DFT results

W2GeC [P63/mmc, hexagonal] by HSE03 → theoretical band gap 0.00 eV
LaYSe3 [Fdd2] by DFT-r2SCAN → volume per atom 32.1 Å³ per atom
MgCdZnO3 [R3m, rhombohedral] by SevenNet-l3i5+D3(BJ) (machine-learned potential) (remark: without LO-TO splitting) → highest Γ-point phonon frequency 572 cm⁻¹
wurtzite BeSe by rev-vdW-DF2 → volume per atom 17.2 Å³ per atom
InS [Pnnm, orthorhombic] by DFT-r2SCAN → lattice parameter along the a axis 4.707 angstrom, cell parameter along the b axis 10.66 angstrom, unit cell dimension c 3.963 angstrom, density ρ 4.907 g/cm^3, average nearest-neighbor distance 2.525 angstrom, shortest S–neighbor distance in the first coordination shell 2.525 angstrom; vs expt.: a = 4.451, b = 10.65, c = 3.946 Å (orthorhombic, single crystal, 275 K, single-crystal X-ray diffraction, on the paper's own axes), density 5.18 g/cm³
KTaO3 [Pm-3m] by r2SCAN+D3(BJ) → volume per atom 12.6 Å³ per atom; vs expt.: volume 12.69 Å³/atom (298 K, diffraction)
CrFeCoGe [F-43m, cubic] by PET-OMat-S (machine-learned potential) → E_form -0.04 eV/atom
Zn2SnGeBi4 [I-4, tetragonal] by DFT-PBEsol → electronic density of states near the Fermi level (within about 0.2 eV) 0.122 states/eV per atom
BaS3 [P-421m], +1% biaxial strain in the (001) plane by DFT (LDA) → E(ε) − E(0) 0.953 meV atom⁻¹, mean in-plane stress σ∥ (positive = tensile) 0.896 GPa
defect chalcopyrite ZnAl2Te4 by DFT-PBEsol → relative energy E_rel (reference: P-42m structure) -5.82 meV atom⁻¹
BAl3P3As [P3m1, trigonal] by WC → theoretical lowest direct band-gap energy E_dir 0.468 eV
L12 ZnPt3 [Pm-3m, cubic] by DFT-r2SCAN (remark: doubtful) → density ρ 18.28 g/cm^3
PdNb2S4Se2 [C2/m], +1% uniaxial strain along [010], other dimensions held by rVV10 → electronic density of states near the Fermi level (within about 0.2 eV) 0.180 states/eV per atom, E(ε) − E(0) 1.026 meV atom⁻¹, axial stress under uniaxial loading (tensile positive) 1.486 GPa
CsScS2 [R-3m, rhombohedral] by r2SCAN+rVV10 → E_form -2.08 eV/atom
NiAu2Zn [Fm-3m] by DFT-PBEsol → lowest zone-center optical phonon frequency (negative if imaginary) 102.9 cm⁻¹
CaZnN [P42/mmc] by DFT-HSE06 (remark: without LO-TO splitting) → highest Γ-point phonon frequency 647 cm⁻¹
Tl4GeSb2Te [I-42m, tetragonal] by optB88-vdW → volume per atom 38.7 Å³ per atom
rocksalt InP, -2.25% [111] uniaxial strain by DFT (LDA) (remark: without LO-TO splitting) → highest Γ-point phonon frequency 183 cm⁻¹; vs expt.: InP (F-43m): highest zone-centre phonon 304 cm⁻¹ (at room temperature, by Raman scattering, on a single crystal)
Zr2TiRh [P4/mmm, tetragonal] by DFT-HSE06 → volume per atom 18.7 Å³ per atom
BaSrCrTaO6 [F-43m, cubic] by DFT-r2SCAN (remark: not the ground state) → E_form -3.13 eV/atom
BaO2 [Cmcm, orthorhombic], -1.2% [010] uniaxial strain by HSE06+BSE → lowest direct exciton binding energy 1.776 eV, n_BSE(589 nm) 1.897; vs expt.: unstrained BaO2 (I4/mmm): refractive index 1.775 (at 589 nm, middle principal value)
Mg2CdZn2Te5 [Imm2, orthorhombic] by DFT-PBEsol → E_form -0.55 eV/atom
NbCo4Ag [F-43m, cubic] by DFT-r2SCAN (remark: doubtful) → volume per atom 12.9 Å³ per atom
YScIn2N4 [I-4m2, tetragonal], (001)-plane biaxial strain: +4.5% by MS0 → E(ε) − E(0) 35.90 meV atom⁻¹, mean in-plane stress σ∥ (positive = tensile) 9.612 GPa
KInH2 [Cmcm, orthorhombic] by DFT (LDA) → maximum phonon frequency at Γ (simulation cell) 1499 cm⁻¹
Cu3AuAg8 [C2/m, monoclinic] by DFT-r2SCAN (remark: doubtful: the cell and its end members may not have kept one structure) → mixing energy relative to AuAg2 and CuAg2 in the Immm structure 21.10 meV atom⁻¹
ZnIn3AsS4 [P1, triclinic] by HISS → transverse acoustic velocity vT in polycrystalline form 2.202 km/s, elastic-constant Debye temperature TD 246.7 K
PdNi2Al [P4/mmm, tetragonal], under 2.5 GPa by DFT-HSE06 → lowest zone-center optical phonon frequency (negative if imaginary) 157.8 cm⁻¹
RbZn2BO3Cl2 [R32, rhombohedral] by DFT-PBEsol → bulk modulus K 33 GPa
SrB2PtO6 [R-3, rhombohedral], under 8 GPa by DFT-r2SCAN → ε(0) 8.0
CdGa2Se2Te2 [C2], on the lattice of MgGa2Se2Te2 by DFT-PBEsol (remark: doubtful) → ε(0) 12.4
MgZnSSe [R3m, rhombohedral], under 1.5 GPa by DFT-r2SCAN → lattice parameter along the a axis 3.970 angstrom, unit cell dimension c 39.08 angstrom, density ρ 3.748 g/cm^3, average nearest-neighbor distance 2.399 angstrom, shortest Zn–neighbor distance in the first coordination shell 2.322 angstrom, maximum distance from Zn to its first-shell neighbors 2.439 angstrom